Calculated properties

ordered InSe$_{0.5}$S$_{0.5}$ [No. 164]
functional: MACE-MPA-0+D3(BJ) (machine-learned potential)
remark: without LO-TO splitting
maximum zone-center phonon frequency (no LO-TO splitting): 275 cm^-1

Sn$_{4}$Cu$_{3}$Au [No. 164]
functional: SevenNet-l3i5 (machine-learned potential)
remark: without LO-TO splitting
maximum zone-center phonon frequency (no LO-TO splitting): 190 cm^-1

copper gallium sulfide [No. 156]
functional: DFT (PBEsol)
remark: without LO-TO splitting
maximum zone-center phonon frequency (no LO-TO splitting): 384 cm^-1
experimental value: CuGaS2 (chalcopyrite, I-42d): highest zone-centre phonon = 372 cm⁻¹ (Raman spectroscopy)

WMoSi4 [C2/m]
functional: MACE-MPA-0 (machine-learned potential)
remark: without LO-TO splitting
maximum zone-center phonon frequency (no LO-TO splitting): 396 cm^-1

CoPtOSe [No. 160]
functional: SevenNet-l3i5 (machine-learned potential)
remark: without LO-TO splitting
maximum zone-center phonon frequency (no LO-TO splitting): 613 cm^-1

GaInS$_{3}$ [No. 161]
functional: DFT (PBEsol)
remark: without LO-TO splitting
maximum zone-center phonon frequency (no LO-TO splitting): 356 cm^-1

TiZrN$_{2}$O [No. 9]
functional: DFT (PBE)
remark: without LO-TO splitting
maximum zone-center phonon frequency (no LO-TO splitting): 796 cm^-1

In4AlP4Sb [I-4]
functional: MACE-MPA-0 (machine-learned potential)
remark: without LO-TO splitting
maximum zone-center phonon frequency (no LO-TO splitting): 380 cm^-1

Ge$_{2}$BiSbTe$_{5}$ [No. 8]
functional: PET-OMat-S (machine-learned potential)
remark: without LO-TO splitting
maximum zone-center phonon frequency (no LO-TO splitting): 166 cm^-1

InCdScO$_{4}$ [No. 160]
functional: SevenNet-l3i5+D3(BJ) (machine-learned potential)
remark: without LO-TO splitting
maximum zone-center phonon frequency (no LO-TO splitting): 577 cm^-1

InGa2Al2Sb5 [R3m]
functional: PET-OMAD-S (machine-learned potential)
remark: without LO-TO splitting
maximum zone-center phonon frequency (no LO-TO splitting): 319 cm^-1

CuKS$_{2}$ [No. 63]
functional: PET-MAD-S 1.6 (machine-learned potential)
remark: without LO-TO splitting
maximum zone-center phonon frequency (no LO-TO splitting): 397 cm^-1

RuFe2Ni [P4/mmm]
functional: DFT (PBEsol)
remark: without LO-TO splitting
maximum zone-center phonon frequency (no LO-TO splitting): 245 cm^-1

RuCoGeSi [P21]
functional: MACE-MPA-0 (machine-learned potential)
remark: without LO-TO splitting
maximum zone-center phonon frequency (no LO-TO splitting): 375 cm^-1

CaCO [I4mm]
functional: MACE-MPA-0 (machine-learned potential)
remark: without LO-TO splitting
maximum zone-center phonon frequency (no LO-TO splitting): 1442 cm^-1

ordered Ba$_{0.5}$Sr$_{0.5}$F$_{2}$ [No. 166]
functional: DFT (PBE)
remark: without LO-TO splitting
maximum zone-center phonon frequency (no LO-TO splitting): 290 cm^-1

Ti2TaW3 [P3m1]
functional: DFT (PBEsol)
remark: without LO-TO splitting
maximum zone-center phonon frequency (no LO-TO splitting): 292 cm^-1

Zn$_{5}$S$_{3}$SeTe [No. 44]
functional: Stillinger-Weber (force field)
remark: without LO-TO splitting
maximum zone-center phonon frequency (no LO-TO splitting): 446 cm^-1

ZrWSi [Ima2]
functional: MACE-MPA-0 (machine-learned potential)
remark: without LO-TO splitting
maximum zone-center phonon frequency (no LO-TO splitting): 267 cm^-1

BiSbSeTe$_{2}$ [No. 160]
functional: PBE+D3(BJ)
remark: without LO-TO splitting
maximum zone-center phonon frequency (no LO-TO splitting): 170 cm^-1

PtScMgSi [No. 186]
functional: MACE-MPA-0 (machine-learned potential)
remark: without LO-TO splitting
maximum zone-center phonon frequency (no LO-TO splitting): 332 cm^-1

InNaF$_{4}$ [No. 166]
functional: SevenNet-0 (machine-learned potential)
remark: without LO-TO splitting
maximum zone-center phonon frequency (no LO-TO splitting): 451 cm^-1

AlWN$_{2}$ [No. 156]
functional: DFT (PBE)
remark: without LO-TO splitting
maximum zone-center phonon frequency (no LO-TO splitting): 750 cm^-1

NiPt$_{2}$Co [No. 47]
functional: EAM (force field)
remark: without LO-TO splitting
maximum zone-center phonon frequency (no LO-TO splitting): 245 cm^-1

half-Heusler NiTiSi
functional: MACE-MPA-0+D3(BJ) (machine-learned potential)
remark: without LO-TO splitting
maximum zone-center phonon frequency (no LO-TO splitting): 336 cm^-1

NbSi$_{3}$C$_{4}$ [No. 156]
functional: MACE-MPA-0 (machine-learned potential)
remark: without LO-TO splitting
maximum zone-center phonon frequency (no LO-TO splitting): 787 cm^-1

ordered In$_{0.8}$Ga$_{0.2}$As [No. 160]
functional: SevenNet-l3i5 (machine-learned potential)
remark: without LO-TO splitting
maximum zone-center phonon frequency (no LO-TO splitting): 219 cm^-1
experimental value: In0.8Ga0.2As (alloy, F-43m): highest zone-centre phonon = 250 cm⁻¹ (far-infrared reflectivity)

CoIrSi$_{2}$ [No. 4]
functional: PET-OMat-S (machine-learned potential)
remark: without LO-TO splitting
maximum zone-center phonon frequency (no LO-TO splitting): 412 cm^-1

Sc$_{2}$YN$_{3}$ [No. 71]
functional: r2SCAN meta-GGA
remark: without LO-TO splitting
maximum zone-center phonon frequency (no LO-TO splitting): 557 cm^-1

Sb$_{2}$STe$_{2}$ [No. 160]
functional: PET-OMAD-S+D3(BJ) (machine-learned potential)
remark: without LO-TO splitting
maximum zone-center phonon frequency (no LO-TO splitting): 213 cm^-1

GaIn$_{2}$Sb$_{3}$ [No. 44]
functional: PET-MAD-S 1.6 (machine-learned potential)
remark: without LO-TO splitting
maximum zone-center phonon frequency (no LO-TO splitting): 202 cm^-1

Sn$_{3}$CdO$_{4}$ [No. 38]
functional: DFT-LDA
remark: without LO-TO splitting
maximum zone-center phonon frequency (no LO-TO splitting): 530 cm^-1